Computed values

Compound  Space group  Case  Functional  Remark  Calculated band gap Eg [eV]  lab value
tetragonal ordered In0.25Al0.75Sb  I-42m  -1% (100) biaxial strain  HSE06  -  1.6  -
tetragonal yttrium scandium indium nitride (YScInN3)  I4mm  (001) in-plane biaxial strain of +1.6%, no out-of-plane cell relaxation  LDA  -  0.5  -
hcp Ag  P6_3/mmc  -  rMS-RPBEl  -  0.0  Ag (Fm-3m): band gap 0 eV (a metal, no gap)
orthorhombic ordered Si0.5Ge0.5  Pmma  P = 3 GPa  N12-SX  -  1.0  Si0.5Ge0.5 (alloy, amorphous): optical gap 1.45 eV (film, hydrogenated a-Si,Ge:H, about 50 at.% Ge, glow discharge, Tauc plot)
triclinic intermetallic Sr2ZnAlIn2  P1  -  r²SCAN  -  0.0  -
trigonal hafnium molybdenum oxide (HfMo2O8)  P-3m1  -3.6% (0001) biaxial strain  HSE06+D3  -  4.8  -
tetragonal hafnium selenide (Hf3Se2)  I4/mmm  under uniaxial strain of +1.5% in the [110] direction, other dimensions fixed  LDA  -  0.0  -
Ti3Al2  R-3m  -  HSE06  doubtful  0.0  -
BaAsPN4  Cc  -  r²SCAN50+SOC  -  6.9  -
orthorhombic In3AlNSb3  Amm2  -  HSE06  -  0.0  -
trigonal scandium silver sulfide (ScAgS2)  P-3m1  -  BEEF-vdW  -  1.2  -
K4CdAs2  R-3m  -  r²SCAN  -  1.0  -
orthorhombic ordered Ba0.75Ca0.25Se  Cmmm  -  HSE06  -  2.8  -
YScGaN3  P3m1  +1.5% uniaxial strain along [1-100]  GLLB-SC  -  2.3  -
orthorhombic CoPS  Pmn2_1  -  HSE12s  -  1.4  CoPS (pyrite-type derivative, tetragonal): band gap 0.4 eV (298 K)
monoclinic Co2SbAsS2  P2_1  -  SCAN0  -  2.4  -